First-principles data

At the PBE+D3(BJ) level, trigonal Al4TeSe2S (P3m1) shows a volume of 25.1 Å^3/atom. At the LDA level, trigonal SnGeSe4 (P-3m1) (+2.4% uniaxial deformation along [0001]) shows a volume of 23.3 Å^3/atom. At the PBE level, cubic NaCsGeF6 (F-43m) shows a volume of 17.9 Å^3/atom. At the PBE level, orthorhombic Y2BiSbO7 (Imma) shows a volume of 14.1 Å^3/atom. According to PBE, monoclinic BST50 (Pm) ((001)-plane biaxial strain: +2.4%) has a volume of 13.2 Å^3/atom. According to PBE+D3(BJ), trigonal tin ditelluride (P-3m1) has a volume of 30.3 Å^3/atom. At the PBEsol level, tetragonal NiCuIn4 (I422) shows a volume of 18.5 Å^3/atom. At the PBE level, Cu3TeS3Cl (R3m) (-1.6% biaxial strain in the (10-10) plane) shows a volume of 20.3 Å^3/atom. In experiments on unstrained Cu3TeS3Cl (R3m), the volume is 20.34 Å³/atom (293 K, diffraction). According to rigid-ion Morse (force field), Sn3SiO8 (R-3) (+2.4% biaxial strain in the (0001) plane) has a volume of 10.7 Å^3/atom. According to PET-MAD-S 1.6 (machine-learned potential), monoclinic Li2ScTaS4 (P2/m) (+3% uniaxial deformation along [010]) has a volume of 17.1 Å^3/atom. According to MACE-MPA-0+D3(BJ) (machine-learned potential), monoclinic NbS2Cl2 (C2/m) has a volume of 21.7 Å^3/atom. As measured, it has a volume of 21.90 Å³/atom (diffraction). At the PET-OMat-S (machine-learned potential) level, orthorhombic Ti2CrN3 (Immm) shows a volume of 9.3 Å^3/atom. At the PBE+SOC level, face-centered cubic scandium shows a volume of 24.7 Å^3/atom. In experiments on Sc (Fm-3m), the volume is 23.41 Å³/atom (diffraction). At the PBE level, InGa2P3 (P3m1) shows a volume of 22.7 Å^3/atom. At the r²SCAN+D3(BJ) level, Hf2ZrSe4Te2 (P3m1) (-1% biaxial strain in the (0001) plane) shows a volume of 26.5 Å^3/atom. According to MACE-MPA-0 (machine-learned potential), trigonal zinc silicon nitride (P3m1) has a volume of 10.9 Å^3/atom.